Computed values

orthorhombic InGaZnO4 (space group Cmcm)
functional: HSE06
calculated widest gap near the Fermi level: 2.750 eV
calculated gap between filled and empty levels: 2.750 eV
lab value: InGaZnO4 (R-3m): band gap 3.27 eV (powder, optical gap)